| Crystal | Space group | Functional | Average volume per atom [Å³/atom] | measured |
|---|---|---|---|---|
| bismuth nickel oxide Bi₂NiO₅ | P1̄, #2 | r2SCAN+U+rVV10 | 14 | - |
| Ti4V3N8 | R-3m | r²SCAN | 10 | - |
| copper nickel oxide CuNiO₂ | Cmcm, #63 | r2SCAN+U | 10 | - |
| lanthanum arsenide La₃As₄ | C2/m, #12 | r2SCAN+rVV10 | 28 | - |
| Ge2WO5 | Cc | r²SCAN | 14 | - |
| Ca₃TiOS₄ | P1̄, #2 | r²SCAN | 20 | - |
| NiTe3 | R-3 | r2SCAN+rVV10 | 24 | - |
| Zn₂GeO₃ | C2/c, #15 | r²SCAN | 14 | - |
| copper sulfide CuS | R3̄m, #166 | r2SCAN+rVV10 | 17 | CuS (P63/mmc): volume 16.97 Å³/atom (diffraction) |
| calcium indium germanide CaIn₃Ge₄ | P3m1, #156 | r²SCAN | 25 | - |
| SrYMgZr₂N₅ | P3m1, #156 | r²SCAN | 14 | - |
| zinc oxide Zn₂O | Cmc2₁, #36 | r²SCAN | 13 | - |
| ZnCrO3 | P-1 | r2SCAN+U | 10 | - |
| PtSiO₄ | I4₁/a, #88 | r²SCAN | 9 | - |
| cadmium zinc iron sulfide Cd₂Zn₅Fe₂S₁₀ | P4̄, #81 | r2SCAN+rVV10 | 21 | - |
| cobalt platinum antimonide Co₃Pt₄Sb | I4/mmm, #139 | r²SCAN | 15 | - |
| Bi₂TeSe₆ | R3̄m, #166 | r2SCAN+rVV10 | 28 | - |
| copper aluminum oxide Cu₂Al₂O₅ | P1̄, #2 | r²SCAN | 10 | - |
| intermetallic Zr₄W₃Re₉ | Pm3̄m, #221 | r²SCAN | 16 | - |
| barium chromium tin sulfide BaCr₂SnS₅ | P1̄, #2 | r²SCAN | 25 | - |
| gallium rhenium iodide GaReI₆ | P1̄, #2 | r2SCAN+rVV10 | 41 | - |
| iron zirconium fluoride FeZrF₇ | Fddd, #70 | r2SCAN+U+rVV10 | 13 | - |
| calcium magnesium rhodium oxide CaMgRh₂O₅ | Cmcm, #63 | r²SCAN | 11 | - |
| gadolinium titanium oxide Gd₂TiO₅ | Pnma, #62 | r²SCAN | 14 | - |
| BiAsS₃ | P3̄m1, #164 | r2SCAN+rVV10 | 23 | - |
| LiFe2Mo3N6 | Cmcm | GGA-PBEsol | 9 | - |
| nickel gallium oxide NiGaO₃ | Ibca, #73 | r2SCAN+U | 10 | - |
| Zr₇B₈N₃ | R3̄m, #166 | r²SCAN | 11 | - |
| Cr2Sn2S5 | Pc | r2SCAN+rVV10 | 20 | - |
| vanadium molybdenum oxide V₂MoO₅ | Cc, #9 | r2SCAN+U | 11 | - |
| intermetallic Pt₅CuIn₄ | Pmm2, #25 | BEEF-vdW | 19 | - |
| BaLaTaVO₆ | F4̄3m, #216 | r²SCAN | 13 | - |